Computed values

PBE+D3(BJ) predicts that Al$_2$GaAsSb$_2$ [Imm2, no. 44] has a calculated direct gap E$_g$,dir of 0.605 eV.

rev-vdW-DF2 gives GeBiSbSe$_4$ [R3m, no. 160] an average volume per atom of 26.6 Å^3/atom.

DFT (PBE) gives B$_3$P$_2$Sb [P3m1, no. 156] a lattice parameter a of 3.394 Å, a c-axis length of 8.352 Å, a mass density of 4.307 g/cm³, an average nearest-neighbor distance of 2.001 Å and a shortest nearest-neighbor distance of 1.925 Å.

PET-OMat-S (machine-learned potential) predicts that a neutral silicon vacancy (V$_{\mathrm{Si}}$) (site 2 of 5) in ordered Ge$_{0.125}$Si$_{0.875}$ [C2/m, no. 12] (Si-rich case, periodic cell with 32 atoms) has a defect formation enthalpy ΔH$_f$ of 3.39 eV.

PBE+D3(BJ) gives silicon at the arsenic position (Si$_{\mathrm{As}}$) (site 1 of 2) in Al$_2$Ga$_2$As$_3$Sb [C2, no. 5] (1-in-12 replacement) (remark: doubtful: it includes the strain energy of another functional's geometry) a substitution energy E$_{sub}$ of 1.50 eV.

DFT-LDA predicts that neutral tantalum on the hafnium site (Ta$_{\mathrm{Hf}}$) in TaHfC$_2$ [R$\bar{3}$m, no. 166] (supercell of 28 atoms) has a mean outward relaxation of the nearest neighbours around the defect of -0.029 Å and a largest displacement of a host atom of 0.030 Å.

DFT (r2SCAN) gives the (100) surface of PtNiAl2 [I4/mmm] (4.1 Å film) a density of states within about 0.2 eV of the Fermi energy of 0.530 states/eV per atom.

DFT (PBE) predicts that the PbGe(110) surface [F$\bar{4}$3m, no. 216] (9.1 Å thin film) (remark: doubtful) has a density of states within about 0.2 eV of the Fermi energy of 0.194 states/eV per atom.

DFT (PBEsol) predicts that A15 PtNb$_3$ (remark: doubtful) has a density of states within about 0.4 eV of the Fermi energy of 1.041 states/eV per atom.

PET-OMAD-S (machine-learned potential) gives the titanium monosilicide(010) surface [Cmmm, no. 65] (6.2 Å thin film) a specific surface energy of 1.26 J m⁻².

DFT (PBEsol) gives Zr4C3N [R-3m] a density of states within about 0.4 eV of the Fermi energy of 0.177 states/eV per atom.

DFT (PBEsol) gives Cu substituting for Fe in FePt2Co [P4/mmm] (1 in 8) a density of states within about 0.4 eV of the Fermi energy of 0.933 states/eV per atom, a spin polarization near E$_F$ of -39.22 %, a M$_{tot}$ per cell of 41.04 μB and a largest local magnetic moment (spin contribution) of 3.003 μB.

Experiment gives WS2 (R3m) an ionisation energy of 5.74 eV (film, 1 layer). r²SCAN+D3(BJ)-ATM gives a freestanding sheet of 3R-tungsten disulfide [R3m, no. 160] (1-layer slab) an ionization potential of 5.93 eV.

WC gives ordered Ge$_{1.5}$Si$_{1.5}$N$_4$ [P$\bar{6}$, no. 174] a calculated width of the largest electronic gap close to E$_F$ of 3.276 eV and a calculated energy gap between occupied and unoccupied states of 3.276 eV.

DFT (PBE) predicts that the ordered Cd$_{0.5}$Zn$_{0.5}$Se(11$\bar{2}$0) surface [P3m1, no. 156] (12.4 Å thin film) (remark: doubtful: it includes the strain energy of another functional's geometry) has a specific surface energy of 0.26 J m⁻².

DFT-LDA gives vanadium at the zirconium position in ZrTiS$_3$Se [P3m1, no. 156] (1-in-4 replacement) (remark: doubtful: it includes the strain energy of another functional's geometry) a substitution energy E$_{sub}$ of 2.29 eV.

RPBE gives As1 Br1 Cu2(11-20) surface [P3m1] (5.3 Å film) an ionization potential of 4.23 eV.

Experiment gives Li2Se (Fm-3m) a volume of 18.05 Å³/atom (diffraction). MACE-MPA-0 (machine-learned potential) predicts that antifluorite lithium selenide has an average volume per atom of 18.5 Å^3/atom.

hybrid DFT (HSE06) predicts that CdMgZn2S3Se [Cm] (remark: doubtful: it includes the strain energy of another functional's geometry) has an enthalpy of mixing ΔH$_{mix}$ from the R3m end members CdZn$_3$S$_3$Se and CdMg$_3$S$_3$Se of 4.592 meV per atom.

DFT (PBE) gives the (100) surface of TiW2 [C2/m] (7.8 Å film) an average nearest-neighbor distance of 2.650 Å, a slab thickness between the outermost nuclei of 6.537 Å and a shortest nearest-neighbor distance of 2.509 Å.

DFT (PBE) predicts that a neutral Mo vacancy in MoSi3C4 [P3m1] (32-atom cell) (remark: doubtful: the average over energy may be far from the value at the Fermi level itself, and can even change the other way) has a density of states within about 0.4 eV of the Fermi energy of 0.204 states/eV per atom.

DFT (PBEsol) predicts that the WTaO$_4$(100) surface [Cmmm, no. 65] (7.0 Å thin film) has an electron work function of 5.03 eV.

DFT (PBEsol) gives NbTa$_2$C$_3$ [C2/m, no. 12] a density of states within about 0.4 eV of the Fermi energy of 0.317 states/eV per atom.

SCAN gives TaV$_2$TiO$_8$ [Pm, no. 6] (remark: doubtful: it includes the strain energy of another functional's geometry) an enthalpy of formation of -3.01 eV per atom.

DFT (r2SCAN) gives a neutral oxygen vacancy (V$_{\mathrm{O}}$) (next to 2 Ti) in MnTi$_2$Ca$_2$O$_8$ [C2/m, no. 12] (supercell of 26 atoms) a M$_{tot}$ per cell of 8 μB and a largest local magnetic moment (spin contribution) of 3.700 μB.

DFT (PBEsol) gives carbon at the nitrogen position (C$_{\mathrm{N}}$) (site 7 of 8) in ordered Ge$_{0.5}$Si$_{2.5}$N$_4$ [Pm, no. 6] (1-in-16 replacement) a M$_{tot}$ per cell of 1 μB and a largest local magnetic moment (spin contribution) of 0.342 μB.

PET-OMAD-S (machine-learned potential) predicts that the IrTiSi$_2$(010) surface [P2$_1$/m, no. 11] (4.0 Å thin film) has a specific surface energy of 1.76 J m⁻².

DFT (PBE) predicts that TiHfPb$_2$O$_6$ [Pm, no. 6] has a lattice parameter a of 4.054 Å, a b of 8.012 Å and a c-axis length of 4.287 Å.

DFT (r2SCAN) predicts that the Fe$_2$Sr$_3$O$_5$(010) surface [Immm, no. 71] (7.6 Å thin film) has a magnetization M of 0.70 μB per atom.

vdW-DF-C09 gives the calcium nitride hydride(10$\bar{1}$0) surface [P$\bar{3}$m1, no. 164] (12.0 Å thin film) an ionization potential of 1.39 eV.

DFT (r2SCAN) gives Ti2MoSi6 [C222] an average volume per atom of 13.7 Å^3/atom.

DFT (PBEsol) predicts that the (100) surface of GaAlN2 [Pmn21] (9.4 Å film) has a calculated direct gap E$_g$,dir of 2.423 eV.